Simulation summary

We ran r2SCAN+rVV10 on Rb2NaAsCl6 (space group I4/m, tetragonal) and found that its volume is 27 Å^3/atom.
When MgNb4Pt5 (space group P4/mmm) is calculated with r2SCAN, the volume is 16 Å^3/atom.
We ran r2SCAN on MgCoRhSn (space group F-43m, cubic) and found that its volume is 15 Å^3/atom.
When K2NaNiF6 (space group I4/mmm, tetragonal) is calculated with r2SCAN+U, the volume is 14 Å^3/atom.
We ran r2SCAN+rVV10 on C7H11LaN10O6 (space group I2_12_12_1, orthorhombic) and found that its volume is 10 Å^3/atom.
When OsBeSi (space group I4mm, tetragonal) is calculated with r2SCAN, the volume is 11 Å^3/atom.
When Ca3Pd4Ga4 (space group I-43m, cubic) is calculated with r2SCAN, the volume is 21 Å^3/atom.
We ran r2SCAN on Sc12ZrAl3 (space group P4/mmm) and found that its volume is 22 Å^3/atom.
We ran r2SCAN on KAsF6 (space group R-3m, rhombohedral) and found that its volume is 14 Å^3/atom. In experiments on it, the volume is 14.11 Å³/atom (diffraction).
When CaLa2N (space group P-3m1) is calculated with r2SCAN+rVV10, the volume is 30 Å^3/atom.
We ran r2SCAN on TiPt2Zn2Ga (space group Pmc21) and found that its volume is 15 Å^3/atom.
When Eu4Ge3Si (space group Pmm2, orthorhombic) is calculated with r2SCAN, the volume is 26 Å^3/atom.